compound & space group & system & theory & remark & volume [Å^3/atom] & observed \\
\hline
rhombohedral KNbO3 & - & +0.75% uniaxial strain along [1-100] & TM & doubtful: the cells may differ in a second way, such as a distortion that only some of them made, so their differences needn't come from the stated change & 13.1 & unstrained KNbO3 (P4mm): volume = 12.98 Å³/atom (diffraction) \\
Ir5Mo & Cmmm & at 16 GPa & r2SCAN & - & 13.8 & - \\
Ti7TaC4 & R3m & - & r2SCAN & - & 13.4 & - \\
RbNa2AgO2 & Pnnm & - & SevenNet-l3i5 (machine-learned potential) & - & 20.0 & - \\
WMo2Mn & F-43m & - & AM05 & - & 14.2 & - \\
Cs2LiInCl6 & Fm-3m & - & HSE06 & - & 28.1 & Cs2LiInCl6 (R-3m): volume = 28.02 Å³/atom (diffraction) \\
D022 Ga3Nb & - & -0.8% uniaxial strain along [001] & HSEsol & - & 15.2 & unstrained Ga3Nb (I4/mmm): volume = 15.65 Å³/atom (293 K, diffraction) \\
Ag2Sb & Fm-3m & - & HSE06 & - & 23.5 & - \\
Al2SrTe4 & P4/nbm & - & LDA & - & 30.7 & - \\
CoCu5 & Cmmm & - & vdW-DF2 & - & 13.0 & - \\
SeTe3V8 & I4mm & - & HSE06+D3(BJ) & - & 16.1 & - \\
Ta2Ru2RhCo3 & C2/m & - & r2SCAN & - & 13.2 & - \\
CFKO3Sr & P-6m2 & -2% biaxial strain in the (0001) plane & AM05 & - & 15.7 & unstrained CFKO3Sr (P-6m2): volume = 16.07 Å³/atom (293 K, diffraction) \\
BrKO6Pd & P312 & - & optB88-vdW & - & 14.7 & - \\
IrLiTe2 & P-3m1 & - & B1WC & - & 21.1 & - \\
AlInSe2 & I4/mcm & - & PET-OMAD-S (machine-learned potential) & - & 24.7 & - \\
Zr3Nb2TiN6 & P3m1 & - & r2SCAN & - & 11.2 & - \\
BeHg2SSe2 & P3m1 & - & r2SCAN & - & 24.0 & - \\
tetragonal LaO4V & - & +2% uniaxial strain along [001] & PET-OMAD-S+D3(BJ) (machine-learned potential) & - & 15.2 & unstrained LaO4V (P21/c): volume = 13.91 Å³/atom (diffraction) \\
Zr3C2 & P-3m1 & - & r2SCAN+SOC & - & 15.7 & - \\
Ag2LaMg & Fm-3m & - & PET-MAD-S 1.6 (machine-learned potential) & - & 23.6 & - \\
As4In6PSb & P3m1 & - & LDA & - & 28.3 & - \\
B2NP & P-4m2 & -1.2% biaxial strain in the (110) plane & LDA & - & 8.2 & - \\
Si3Sb4 & Fd-3m & - & r2SCAN & - & 26.2 & - \\
SrGeSn2O6 & Imm2 & - & PBEsol & doubtful: this method may have relaxed the cell to another structure than the given one & 13.0 & - \\
Al5InSb6 & P3m1 & - & PET-OMAD-S (machine-learned potential) & - & 29.9 & - \\
Na2CuSbS4 & I-42m & - & HSE06 & - & 24.7 & - \\
Au6Pd & P4/mmm & - & LDA & - & 17.8 & - \\
Li2RhO2F & P-3m1 & - & PBEsol & - & 9.1 & - \\
Cd4S5Te2Zn3 & R3m & -0.5% biaxial strain in the (0001) plane & Stillinger-Weber (force field) & - & 24.6 & - \\
delafossite CuO2Y & R-3m & +2.4% biaxial strain in the (0001) plane & WC & - & 15.7 & - \\
Ag2Cu3Pt & P-3m1 & - & r2SCAN & - & 14.2 & - \\